compound & symmetry & system & method & remark & εs & measured \\
\hline
wurtzite CdS & P63mc & -0.8% biaxial strain in the (0001) plane & GGA-PBE & doubtful & 9.8 & unstrained CdS (P63mc): static permittivity = 8.7 (300 K) \\
BeCdSi2P4 & #82 & at a pressure of 12 GPa & GGA-PBE & doubtful & 12.0 & - \\
Y2O3 & #167 & - & GGA-PBEsol & - & 15.7 & Y2O3 (Ia-3): static permittivity = 15 (gate dielectric) \\
Ba2SnTiO6 & #225 & at a pressure of 3 GPa & GGA-PBEsol & - & 27.4 & - \\
pyrite-type HAlO2 & - & Pa-3 symmetry before optimization & GGA-PBEsol & doubtful & 30.3 & - \\
Sr2MgWO6 & #87 & biaxial ε∥ = -2.4%, (001) plane & GGA-PBE & - & 20.5 & - \\
wurtzite AlSb & - & biaxial ε∥ = +1.5%, (0001) plane & DFT-LDA & doubtful & 13.2 & unstrained AlSb (F-43m): static permittivity = 12.04 \\
rocksalt AlN & - & +2% equibiaxial strain in (111), other strain components zero & GGA-PBEsol & - & 21.3 & unstrained AlN (P63mc): static permittivity = 9.1 (zero frequency) \\
wurtzite GaP & - & - & GGA-PBEsol & doubtful & 12.3 & GaP (zincblende, F-43m): static permittivity = 11.1 (300 K) \\
KMgHBr2 & #47 & lattice fixed to that of RbMgHBr2 & GGA-PBEsol & - & 11.2 & - \\
AlGaMgO4 & #160 & at a pressure of 6 GPa & GGA-PBEsol & - & 11.8 & - \\
ZrGe3O8 & #10 & - & DFT-LDA & - & 17.1 & - \\
Al2O3 & #148 & +2% strain along the [0001] axis, no transverse cell relaxation & GGA-PBEsol & - & 9.5 & unstrained Al2O3 (corundum, R-3c): static permittivity = 9.8 (substrate ceramic) \\
BeO & P42/mnm & -2% biaxial strain in the (001) plane & GGA-PBE & - & 6.9 & unstrained BeO (P63mc): static permittivity = 6.9 \\
zabuyelite (Li2CO3) & - & biaxial ε∥ = +1.6%, (001) plane & GGA-PBEsol & - & 5.7 & unstrained Li2CO3 (monoclinic, C2/c): static permittivity = 4.9 (at 166 kHz) \\
HgMgS2 & P3m1 & -1% uniaxial strain along [0001] & GGA-PBE & doubtful & 12.6 & - \\
monoclinic HfO2 & P21/c & - & GGA-PBEsol & - & 17.5 & static permittivity = 18 (monoclinic, 298 K, approximate) \\
Cu2InGaO4 & P-3m1 & - & GGA-PBE & doubtful & 10.4 & - \\
γ-Mg2GeO4 & - & +2% equibiaxial strain in (110), other strain components zero & GGA-PBEsol & - & 9.1 & - \\
cubic Rb2SiF6 & Fm-3m & +1% uniaxial strain along [001] & GGA-PBE & - & 6.0 & - \\
wurtzite MgTe & - & biaxial ε∥ = +1%, (0001) plane & GGA-PBE & - & 8.1 & unstrained MgTe (β, wurtzite, P63mc): static permittivity = 6.1 \\
SiC3 & P-4m2 & +4.5% biaxial strain in the (001) plane & GGA-PBEsol & - & 8.9 & - \\
TiO2 & #152 & lattice fixed to that of SnO2 & GGA-PBEsol & - & 8.6 & unstrained TiO2 (tetragonal): static permittivity = 100 (at 1 MHz) \\
chalcopyrite MgSiP2 & I-42d & +1.6% uniaxial strain along [001] & GGA-PBEsol & doubtful & 11.3 & - \\